Task: estimate the r²SCANh result for Ag2MoO4 (Fd-3m).
Answer: atomic volume 14 A^3/atom
In the lab, Ag2MoO4 (Fd-3m) shows a volume of 14.45 Å³/atom (298 K, diffraction).

Task: estimate the r2SCAN meta-GGA result for aluminum chloride (C2/m, monoclinic).
Answer: lattice parameter a 5.958 Å, lattice constant b 10.315 Å, c 6.363 Å and lattice angle β 107.57 degrees
Experiment gives it a = 5.914, b = 10.234, c = 6.148 Å (diffraction structure refinement, on the paper's own axes).

Task: estimate the revPBE result for cubic strontium fluoride (Fm$\bar{3}$m, cubic).
Answer: atomic volume 17 A^3/atom
Experimentally, it has a volume of 16.26 Å³/atom (diffraction).

Q: What does revPBE+D3 give for B2 YIr (Pm$\bar{3}$m, cubic)?
A: The formation energy from the elements is -0.8 eV per atom.
Experimentally, it has a formation enthalpy of -132 kJ/mol (powder, direct synthesis calorimetry at 1473 K).

Task: estimate the G0W0 from r²SCAN with spin-orbit coupling result for spinel CdFe2O4 (Fd-3m) (on the r2SCAN+U structure).
Answer: calculated bandgap energy 2.8 eV
Experimentally, it has a band gap of 2.3 eV.

Task: estimate the RPBE result for orthorhombic samarium chromite (remark: in its own antiferromagnetic order; 4f moments left out).
Answer: total magnetic moment per atom 0.0 μB per atom

Task: estimate the BLYP result for cubic perovskite thallium manganese chloride (Pm$\bar{3}$m, cubic).
Answer: atomic volume 27 A^3/atom

Task: estimate the PBE+D3 result for (NH$_4$)$_6$Sb$_4$(SO$_4$)$_3$F$_{12}$ (P3, trigonal) (remark: of the electrons alone, at long wavelengths).
Answer: real part of the refractive index 1.62 and optical birefringence 0.0199

Q: What does rVV10 give for lanthanum hexaboride (Pm$\bar{3}$m, cubic)?
A: The atomic volume is 10 A^3/atom.
Experiment gives it a volume of 10.26 Å³/atom (diffraction).

Task: estimate the r²SCAN+rVV10 with independent particles and HSE06's gap, where absorption reaches 1 per μm result for indium(I) iodide (Cmcm, orthorhombic) (geometry: r2SCAN-rVV10) (remark: by direct transitions alone, 0.25 eV above the indirect gap).
Answer: calculated optical (excitonic) gap 1.66 eV

Task: estimate the revPBE+D3 result for H-form phosphorus pentoxide.
Answer: calculated minimum direct band gap 5.64 eV

Q: What does revPBE give for CsLaP$_4$O$_{12}$ (P2$_1$, monoclinic)?
A: The atomic volume is 18 A^3/atom.
Measurements on it find a volume of 16.23 Å³/atom (293 K, diffraction).